{"formula": "Hf3P2", "sg": "Pnma, No. 62", "case": "axes b < c < a", "xc": "r²SCAN", "lattice constant a [Å]": 10.173, "lattice constant b [Å]": 3.584, "lattice constant c [Å]": 9.820, "experiment": "a = 10.128, b = 3.571, c = 9.868 Å (293 K, diffraction, on the paper's own axes)"}
{"formula": "Lu5Si3", "sg": "P6_3/mcm, No. 193", "xc": "r²SCAN", "lattice constant a [Å]": 8.185, "lattice constant c [Å]": 6.131, "experiment": "a = 8.241 Å (Mn5Si3 type)"}
{"formula": "Si-alloyed anatase TiO2 with 1 Si on the Ti sublattice per 8 formula units", "case": "(101) film at -2% biaxial strain, space group Cm, the ideal anatase cell's axes", "xc": "DFT-LDA", "remark": "not checked against measurements", "lattice constant a [Å]": 3.735, "lattice constant b [Å]": 3.627, "lattice constant c [Å]": 9.346, "volume per formula unit [Å³]": 31.61, "largest deviation of a cell angle from 90° [degrees]": 2.6}
{"formula": "titanium aluminide", "sg": "P4/mmm, No. 123", "xc": "r²SCAN", "remark": "run without spin, though r2SCAN would give the crystal moments", "lattice constant a [Å]": 2.812, "lattice constant c [Å]": 4.065}
{"formula": "fluorite-type platinum dialuminide", "xc": "r²SCAN", "lattice constant a [Å]": 5.905, "experiment": "a = 5.922 Å (cubic)"}
{"formula": "LaMg2Cu9", "sg": "P6_3/mmc, No. 194", "xc": "r²SCAN", "lattice constant a [Å]": 5.035, "lattice constant c [Å]": 16.095, "experiment": "a = 5.073 Å (TbCu9Mg2 type)"}
{"formula": "wurtzite AlN co-doped with Sr (4.17% of cation sites) and Ge (4.17% of cation sites)", "case": "zero external stress, random alloy modelled by one Al44Sr2Ge2N48 SQS", "xc": "DFT-LDA", "remark": "not checked against measurements", "lattice constant a [Å]": 3.122, "lattice constant c [Å]": 4.998}
{"formula": "LiRuIn2", "sg": "Fm-3m, No. 225", "xc": "GGA-PBEsol", "lattice constant a [Å]": 6.4265, "experiment": "a = 6.439 Å (diffraction)"}
{"formula": "perovskite-structured LaAlO3", "case": "(001) film at +1% biaxial strain, space group Imma, pseudocubic axes a ≤ b", "xc": "GGA-PBEsol", "remark": "not checked against measurements", "lattice constant a [Å]": 3.817, "lattice constant b [Å]": 3.817, "lattice constant c [Å]": 3.745, "volume per formula unit [Å³]": 54.57, "mean bond angle at the anions that join octahedra [degrees]": 167.5}
{"formula": "rutile germanium dioxide", "sg": "P4_2/mnm, No. 136", "xc": "GGA-PBEsol", "lattice constant a [Å]": 4.449, "lattice constant c [Å]": 2.909, "experiment": "a = 4.397, c = 2.862 Å (diffraction)"}
{"formula": "(21-30) 180° domain wall in wurtzite Zn0.833Mg0.167O", "case": "IDB* model, kink interval 2½ cells, step mechanism: kink motion, random configurations: 1, sites: 216", "xc": "r2SCAN+rVV10", "lattice constant a (of a single domain) [Å]": 3.232, "lattice constant c (of a single domain) [Å]": 5.179}
{"formula": "(Ca, O)-codoped rock-salt Al0.67Sc0.33N with 8.33% of the cations replaced by Ca and 8.33% of the anions by O", "case": "zero external stress, random alloy modelled by one Al28Sc16Ca4N44O4 SQS", "xc": "r²SCAN", "remark": "not checked against measurements", "lattice constant a [Å]": 4.298}
{"formula": "wurtzite GaN co-doped with Mg (25% of cation sites) and Ta (12.5% of cation sites)", "case": "zero external stress, random alloy modelled by one Ga30Mg12Ta6N48 SQS", "xc": "DFT-LDA", "remark": "not checked against measurements", "lattice constant a [Å]": 3.235, "lattice constant c [Å]": 5.178}
{"formula": "w-GaN:In with In at 16.7% of cation sites", "case": "(0001) film, biaxial strain ε = -1%, one quasi-random cation arrangement in a Ga40In8N48 cell", "xc": "DFT-LDA", "remark": "not checked against measurements", "lattice constant a [Å]": 3.178, "lattice constant c [Å]": 5.254}
{"formula": "polar orthorhombic (Pca21) ZrO2 with Y on 6.25% of the cation sites and F on 3.12% of the anion sites", "case": "stress-free, one quasi-random Zr30Y2O62F2 cell", "xc": "r²SCAN", "remark": "not checked against measurements", "lattice constant a [Å]": 5.303, "lattice constant b [Å]": 5.089, "lattice constant c [Å]": 5.123}
{"formula": "polar orthorhombic (Pca21) HfO2 with Mg on 6.25% of the cation sites and Ta on 12.5% of the cation sites", "case": "stress-free, one quasi-random Hf26Ta4Mg2O64 cell", "xc": "DFT-LDA", "remark": "not checked against measurements", "lattice constant a [Å]": 5.169, "lattice constant b [Å]": 4.951, "lattice constant c [Å]": 4.981}
{"formula": "rock salt GaN with Zn on 4.17% of the cation sites and Nb on 2.08% of the cation sites", "case": "stress-free, one quasi-random Ga45Zn2NbN48 cell", "xc": "r²SCAN", "remark": "not checked against measurements", "lattice constant a [Å]": 4.231}
{"formula": "AlN in the flat-layer P6_3/mmc-type hexagonal structure (planarity imposed), 16.7% of cation sites occupied by In", "case": "epitaxially strained to the (0001) plane of the wurtzite phase at +1% biaxial strain, single Al40In8N48 SQS", "xc": "r2SCAN+rVV10", "remark": "not checked against measurements", "lattice constant a [Å]": 3.204, "lattice constant c [Å]": 4.584}
{"formula": "D022 Al3Hf", "xc": "r²SCAN", "lattice constant a [Å]": 3.922, "lattice constant c [Å]": 8.856, "experiment": "a = 3.893, c = 8.925 Å (D022)"}
{"formula": "tantalum", "sg": "Im-3m, No. 229", "case": "constant negative pressure, P = −2 GPa", "xc": "r²SCAN", "lattice constant a [Å]": 3.314, "experiment": "Ta (bcc, Im-3m) at ambient pressure: a = 3.3 Å (bulk)"}
{"formula": "anatase TiO2 with 1 Te for Ti in 16 formula units", "case": "stress-free, space group C2, the ideal anatase cell's axes a ≤ b", "xc": "r2SCAN+rVV10", "remark": "not checked against measurements; functionals give different space groups", "lattice constant a [Å]": 3.797, "lattice constant b [Å]": 3.797, "lattice constant c [Å]": 9.619, "volume per formula unit [Å³]": 34.67, "largest deviation of a cell angle from 90° [degrees]": 0.5}
{"formula": "Hf0.5Zr0.5O2 (polar orthorhombic Pca2₁) doped with Be on 3.12% of the cation sublattice and charge-balanced by vacancies on 1.56% of O sites", "case": "zero external stress, random alloy modelled by one Zr16Hf15BeO63 SQS", "xc": "r2SCAN+rVV10", "remark": "not checked against measurements", "lattice constant a [Å]": 5.244, "lattice constant b [Å]": 5.038, "lattice constant c [Å]": 5.080}
{"formula": "rock salt Al0.75Sc0.25N with Mg on 4.17% of the cation sites and O on 4.17% of the anion sites", "case": "stress-free, one quasi-random Al34Sc12Mg2N46O2 cell", "xc": "DFT-LDA", "remark": "not checked against measurements", "lattice constant a [Å]": 4.145}
{"formula": "NiAl", "sg": "Pm-3m", "case": "under a constant hydrostatic pressure of 4 GPa", "xc": "GGA-PBEsol", "lattice constant a [Å]": 2.843, "experiment": "NiAl (β, cP2, Pm-3m) at ambient pressure: a = 2.89 Å"}